Computed values

InTe (P6₃/mmc) by PBE+D3(BJ) → cell volume per atom 35.0 Å³ per atom; vs observed: InTe (Fm-3m): volume 29.22 Å³/atom (diffraction)
monoclinic Ag₃VO₄, (001) biaxial strain, ε = -0.75% by PET-OMAD-S+D3(BJ) (machine-learned potential) → cell volume per atom 13.3 Å³ per atom; vs observed: unstrained Ag3VO4 (C2/c): volume 14.58 Å³/atom (100 K, diffraction)
Mo2RhPt (Pmm2) by MACE-MPA-0 (machine-learned potential) → cell volume per atom 15.0 Å³ per atom
GeBi₂Se₂Te₂ (I-4m2) by DFT (PBEsol) → cell volume per atom 30.1 Å³ per atom
zincblende GaN, (001) biaxial strain, ε = +1.6% by MACE-MPA-0 (machine-learned potential) → cell volume per atom 11.8 Å³ per atom; vs observed: unstrained GaN (P63mc): volume 11.52 Å³/atom (diffraction)
ScMnCo (Amm2), (100) biaxial strain, ε = -1% by MACE-MPA-0 (machine-learned potential) → cell volume per atom 13.7 Å³ per atom
In2TeS (Cm) by DFT (PBEsol) → cell volume per atom 27.7 Å³ per atom
Hf₂SSe₃ (P-3m1), (0001) biaxial strain, ε = -1% by PBE+D3(BJ) → cell volume per atom 23.1 Å³ per atom